Simulation summary

With r2SCAN meta-GGA, we obtain for an atomically thin sheet of molybdenum(IV) sulfide (MoS<sub>2</sub>) (both in-plane lattice constants changed by +2.4%) a conduction-band effective mass of 0.38 m_0.
With GGA-PBEsol, we obtain for monoclinic Ti<sub>5</sub>C<sub>2</sub>N<sub>3</sub> (space group No. 12) (+1.5% biaxial (001) strain at constant perpendicular cell length) a density of electronic states g(E) within roughly 0.2 eV on either side of the Fermi level of 0.350 states/eV per atom, an energy difference ΔE with respect to the unstrained lattice of 8.420 meV atom⁻¹ and an average in-plane stress (tensile positive) of 10.07 GPa.
With MS2, we obtain for monoclinic HfMoAs<sub>4</sub> (space group No. 8) a calculated bandgap energy of 0.00 eV.
With GGA-PBEsol, we obtain for monoclinic CdZn<sub>2</sub>O<sub>3</sub> (space group No. 8) ([010] axis strained uniaxially by +2%) a volume of 13.2 Å³ per atom.
With HSEsol, we obtain for monoclinic Pb<sub>5</sub>CdTe<sub>6</sub> (space group No. 12) ([010] axis strained uniaxially by +4.5%) a calculated bandgap energy of 0.95 eV.
Calculations on RuNiCu (space group Fmm2) (on the lattice of CoNiCu) with DFT-LDA yield a density of electronic states g(E) within roughly 0.2 eV on either side of the Fermi level of 1.236 states/eV per atom and an average v<sub>F</sub> of 2.888 10⁵ m/s.
Calculations on rhombohedral Pd<sub>4</sub>Se<sub>3</sub>S<sub>5</sub> (space group No. 146) with r2SCAN meta-GGA yield a volume of 18.4 Å³ per atom.
With PET-MAD-S 1.6 (machine-learned potential), we obtain for monoclinic SnGe<sub>3</sub>Te<sub>4</sub> (space group No. 12) (remark: without LO-TO splitting) a highest optical phonon frequency at Γ of 152 cm⁻¹.
With r2SCAN meta-GGA, we obtain for monoclinic ZrNbGe<sub>2</sub>Si<sub>2</sub> (space group No. 5) (remark: doubtful: it includes the strain energy of another functional's geometry) a formation energy from the elements of -0.45 eV per atom.
Calculations on orthorhombic NbMo (space group No. 65) with GGA-PBE yield a cell length a of 3.229 angstrom, a lattice parameter b of 4.598 angstrom, a lattice parameter c of 4.527 angstrom, a density of 9.331 g/cm³ and a mean NN distance of 2.780 angstrom.
With GGA-PBE, we obtain for TiCoNiAl (space group P4mm) a cell length a of 2.986 angstrom, a lattice parameter c of 5.730 angstrom, a density of 6.256 g/cm³ and a mean NN distance of 2.530 angstrom.
Calculations on MgZn3F8 (space group Immm) with AM05 (remark: doubtful: it includes the strain energy of another functional's geometry) yield a formation energy from the elements of -2.51 eV per atom.
Calculations on monoclinic TiTa<sub>2</sub>NbC<sub>4</sub> (space group No. 8) (biaxially strained by -1.5% in the (010) plane) with GGA-PBE yield a volume of 10.8 Å³ per atom.
With HSE06@PBE, we obtain for monoclinic Ga<sub>5</sub>P<sub>2</sub>As<sub>3</sub> (space group No. 8) (uniaxial [100] strain of +4.5%, laterally clamped) a calculated E<sub>g</sub>^dir of 1.236 eV. In the lab, unstrained GaAs0.6P0.4 (alloy, F-43m) shows a band gap of 1.91 eV (300 K).
Calculations on tetragonal Cs<sub>2</sub>LiBiBr<sub>6</sub> (space group No. 123) with HSE06@PBE yield a calculated bandgap energy of 1.72 eV.
With EAM (force field), we obtain for cubic Cu<sub>2</sub>AgAl (space group No. 225) (remark: without LO-TO splitting) a highest optical phonon frequency at Γ of 226 cm⁻¹.